Compound	Symmetry	Case	Functional	Result	observed
Sn2Si5C	Pm	-	DFT (PBEsol)	DOS within ~0.4 eV of EF 0.280 states/eV per atom	-
Sn2Pd5	#15	Bi_Sn, 1-in-8 replacement	DFT (PBEsol)	DOS within ~0.4 eV of EF 0.413 states/eV per atom	-
Fe2LaCaO6	#31	Y_La, 1-in-4 replacement	DFT (PBEsol)	DOS within ~0.4 eV of EF 0.453 states/eV per atom; spin polarization near EF -56.99 %; net μ_spin per cell 26.09 μB; largest single-site spin moment (m_max) 2.692 μB	-
CuAg2Co	#25	Zn_Cu, 1-in-8 replacement	DFT (PBEsol)	DOS within ~0.4 eV of EF 0.879 states/eV per atom; spin polarization near EF -64.51 %; net μ_spin per cell 12.75 μB; largest single-site spin moment (m_max) 1.673 μB	-
CuSrO2	#63	Nb_Cu, 1-in-8 replacement	DFT (PBEsol)	DOS within ~0.4 eV of EF 0.243 states/eV per atom	-
Mg2Er	P63/mmc	-	mBEEF	DOS within ~0.4 eV of EF 1.957 states/eV per atom; spin polarization near EF -58.24 %; largest single-site spin moment (m_max) 2.492 μB	ordered moment 7.6 μB (for Er, 3.7 K, neutron powder diffraction)
TaHf2S4Te2	#156	-	r2SCAN meta-GGA	DOS within ~0.4 eV of EF 0.342 states/eV per atom	-
Fe2EuSi2	#139	Ba_Eu, 1-in-5 replacement	DFT (PBEsol)	DOS within ~0.4 eV of EF 1.732 states/eV per atom; spin polarization near EF 62.70 %; net μ_spin per cell 23.69 μB; largest single-site spin moment (m_max) 6.615 μB	-